Simulation summary

In experiments on unstrained TiO2 (P42/mnm), the electronic permittivity is 6.34 (average over crystal directions). In experiments on unstrained TiO2 (rutile, P42/mnm), the refractive index is 2.903 (at 589 nm, higher of two principal indices) and the size of the birefringence is 0.287 (at 589 nm). At the DFT-PBEsol level, rutile (TiO₂) (+1% biaxial strain in the (001) plane) shows a mean electronic relative permittivity of 7.825, a long-wavelength refractive index (mean over directions) of 2.797 and a birefringence (extraordinary less ordinary index) of 0.287.